Computed values

compound  symmetry  observed  theory  V/N [Å³/atom]
La<sub>2</sub>Mg  No. 139  -  DFT (r2SCAN)  33.9
WNiB  No. 189  -  DFT (r2SCAN)  10.3
AlSiP<sub>3</sub>  No. 62  volume 17.61 Å³/atom (diffraction)  r²SCAN+rVV10  18.4
Ti<sub>2</sub>TlC MAX phase  -  -  DFT (r2SCAN)  15.3
ZnGa<sub>2</sub>GeN<sub>4</sub>  No. 7  -  DFT (r2SCAN)  11.3
PdPt<sub>3</sub>Se<sub>4</sub>  No. 84  -  DFT (r2SCAN)  19.8
LaCoGe  No. 189  LaCoGe (P4/nmm): volume 20.60 Å³/atom (diffraction)  DFT (r2SCAN)  21.5
Lu<sub>3</sub>Se<sub>2</sub>S<sub>2</sub>  No. 65  -  r²SCAN+rVV10  23.1